DFT results

Q: What does r2SCAN meta-GGA give for HfPtGe in Pnma, no. 62?
A: The lattice constant a is 6.629 Å, the lattice constant b is 3.966 Å and the lattice constant c is 7.664 Å.
Experiment gives it a = 6.603, b = 3.95, c = 7.617 Å (quoted from experiment, on the paper's own axes).

Task: estimate the HSE06 hybrid DFT result for a (001) slab of PuSb in Fm-3m, no. 225 (12.3 Å thick).
Answer: density of states within about 0.2 eV of the Fermi level 0.119 states/eV per atom, spin polarisation near the Fermi level 72.35 % and largest spin moment on one atom 4.882 μB

Task: estimate the r2SCAN meta-GGA result for In2Al3Sb5 in I-4m2, no. 119.
Answer: volume 31.6 Å³/atom

Q: What does optPBE-vdW give for a sheet of Hf3Zr2S8Te2 in Cm (1 layer)?
A: The electron affinity is 5.18 eV.

Q: What does DFT-LDA give for Ti3Ir2Pd in P4/mmm, no. 123 (remark: doubtful: it includes the strain energy of another functional's geometry)?
A: The formation energy is -0.78 eV/atom.

Task: estimate the WC result for a neutral Sb vacancy (site 2 of 2) in GaAlSb2 in C222 (24-atom cell, from the pure elements) (remark: doubtful: it includes the strain energy of another functional's geometry).
Answer: formation energy 2.96 eV

Task: estimate the DFT-LDA result for the neutral Mg vacancy (6-fold site) in Ca3Mg7Zn2 in C2/m, no. 12 (simulation box of 36 atoms).
Answer: density of states within about 0.4 eV of the Fermi level 0.589 states/eV per atom

Task: estimate the HSE06 hybrid DFT result for Bi on the Mo site (site 3 of 3) in HfMoN2 in P312, no. 149 (sublattice concentration 1/9).
Answer: density of states within about 0.4 eV of the Fermi level 0.236 states/eV per atom

Q: What does HSE06 hybrid DFT give for a sheet of Ti2MnTe6 in C2/m, no. 12 (number of layers: 1)?
A: The density of states within about 0.2 eV of the Fermi level is 0.269 states/eV per atom, the spin polarisation near the Fermi level is 64.11 % and the largest spin moment on one atom is 3.945 μB.

Task: estimate the r2SCAN meta-GGA result for a (10-10) film of Mn2AlO6 (film thickness ~8 Å, plane indexed on the ordered lattice, Fe replacing the outermost Mn atoms) (remark: doubtful).
Answer: work function 6.82 eV

Task: estimate the HSE06 hybrid DFT result for Bi on the Te site in Ga2Se2Te in I4_1md, no. 109 (sublattice concentration 1/6).
Answer: lattice constant a 7.374 Å, lattice constant c 10.87 Å, mean distance from the doped site to its 2 nearest neighbours 2.715 Å and change in volume per atom 0.117 %

Task: estimate the DFT (PBEsol) result for Ge substituting for Ga in YGaAl2N4 in Pm (1 in 4).
Answer: calculated widest gap near the Fermi level 1.803 eV and calculated gap between filled and empty levels 0.000 eV